First-principles data

- zircon-type BTaO4, (110) face, 8.8 Å slab: GGA-PBE (remark: doubtful: it includes the strain energy of another functional's geometry) γ_surf 1.4 J m-2
- HfSSe, neutral S-on-Se antisite in a sheet, under +2.4% of biaxial strain in its plane, 36-atom cell: GGA-PBEsol calculated largest gap near EF 1.045 eV, calculated electronic gap between occupied and empty levels 1.045 eV
- A15 Zr3Sn (space group Pm-3n), neutral Zr-on-Sn antisite, 32-atom cell: GGA-PBEsol DOS near EF (about ±0.4 eV) 1.190 states/eV per atom
- NiAg (space group R-3m), In substituting for Ag, 1 in 16: SevenNet-l3i5 (machine-learned potential) ΔE_sub -0.7 eV
- wurtzite BP, (10-10) face, 8.3 Å slab: PET-OMAD-S (machine-learned potential) γ_surf 1.7 J m-2
- cubic PbF2, (111) face, 13.6 Å slab: WC (remark: doubtful: it includes the strain energy of another functional's geometry) γ_surf 0.2 J m-2
- PbSnSe2 (space group R-3m), (11-20) face, 6.4 Å slab: GGA-PBE workfunction 4.1 eV
- SnS (space group Pnma), (010) face, 4.0 Å slab: PET-MAD-S 1.6 (machine-learned potential) γ_surf 0.3 J m-2
- HfGeO4 (space group I4_1/a), (001) face, 5.2 Å slab: GGA-PBEsol γ_surf 1.1 J m-2
- NaTiO2 (space group R3m), neutral V_Na defect, 28 atoms per supercell, pure elements as reference: r²SCAN formation enthalpy 0.0 eV
- Ru3Co2NiAl6 (space group P-3m1): SevenNet-0 (machine-learned potential) (remark: without LO-TO splitting) highest optical phonon frequency at Γ 312 1/cm
- SnSi2 (space group Imma): PET-OMAD-S (machine-learned potential) E_f 0.1 eV per atom
- Mo3SnS8 (space group P-6m2): rev-vdW-DF2 DOS near EF (about ±0.4 eV) 0.090 states/eV per atom
- In4GaSb5 (space group Imm2): LDA V/N 32 Å³ per atom
- Hf3ZrN4 (space group R-3m): PET-OMat-S (machine-learned potential) C44 165.9 GPa, isotropic Poisson ratio (VRH) 0.270, longitudinal sound velocity vl (polycrystalline) 5.960 km/s, aggregate shear-wave velocity VS 3.344 km/s, Debye temperature (elastic) 487.1 K
- Ti2SnS3Se3, isolated sheet: rev-vdW-DF2 DOS near EF (about ±0.4 eV) 0.311 states/eV per atom
- beta-Si3N4, O_N defect (site 1 of 2), 1/16 substitution: GGA-PBE (remark: doubtful) calculated largest gap near EF 3.916 eV; vs experiment: undoped Si3N4 (amorphous): band gap = 5.0 eV (298 K)
- In3AlGa2N6 (space group P31m), (10-10) face, 5.1 Å slab: r²SCAN (remark: doubtful: it includes the strain energy of another functional's geometry) γ_surf 1.5 J m-2
- Ge3Si4 (space group Imm2): GGA-PBEsol lattice constant a 3.917 Å, unit-cell edge length b 3.920 Å, unit-cell parameter c 38.76 Å
- Hf2Ti2CN3 (space group R3m), Zr_Hf defect (next to 6 N), x_Zr = 25%: GGA-PBE DOS near EF (about ±0.4 eV) 0.336 states/eV per atom
- GeSi2 (space group C2/m), (001) face, H-capped slab of thickness 3.8 Å: HSE06@PBE calculated bandgap energy 2.7 eV
- ordered Ge0.875Si0.125 (space group C2/m), (110) face, H-capped slab of thickness 13.0 Å: PBE+D3 ionisation energy 4.4 eV
- SrH2 (space group Fm-3m): GGA-PBE largest normal-mode wavenumber at the simulation cell's Brillouin-zone center 999.9 1/cm
- ordered Hf0.5Zr0.5S2 (space group P2/m), isolated sheet, 2-layer: PBE+D3(BJ) ionisation energy 6.4 eV
- BiSbTe3, sheet: GGA-PBEsol (remark: doubtful) electron affinity (EA) 3.9 eV
- WRuO4, (100) slab, t_film ≈ 10 Å, surface ∥ parent {110}_tet: HSE06 (remark: doubtful: this k-mesh is coarse for a metal) workfunction 6.2 eV
- AgAl6 (space group R-3): EAM (force field) Hill-averaged shear modulus GH 26.16 GPa, Hill-averaged Young's modulus 71.48 GPa, C11 125.6 GPa, C12 71.84 GPa, C13 69.06 GPa, C33 130.3 GPa
- BaAgAs (space group P63/mmc), (11-20) surface, 9.1 Å film: HSE06 electron affinity (EA) 2.7 eV
- ordered Sn0.5Ge0.5Se0.5Te0.5 (space group Pmc2_1), isolated sheet, 1 ML: GGA-PBEsol (remark: doubtful) ionisation energy 4.3 eV
- ordered Sn0.5Ge0.5Se (space group P2_1/m), isolated sheet, 1 ML: rev-vdW-DF2 calculated bandgap energy 0.8 eV
- Co2Si (space group Pnma): GGA-PBEsol lattice constant a 4.807 Å, unit-cell edge length b 3.670 Å, unit-cell parameter c 6.972 Å, theoretical density 7.880 g/cc, mean distance to the closest neighbouring atom 2.280 Å, minimum nearest-neighbour distance 2.269 Å; vs experiment: a = 4.918, b = 3.738, c = 7.109 Å (diffraction, on the paper's own axes), density = 7.28 g/cm³ (C37)
- Pt5HgP (space group P4/mmm), Au_Pt defect (12-fold site), 1/20 substitution: r²SCAN ΔE_sub 0.1 eV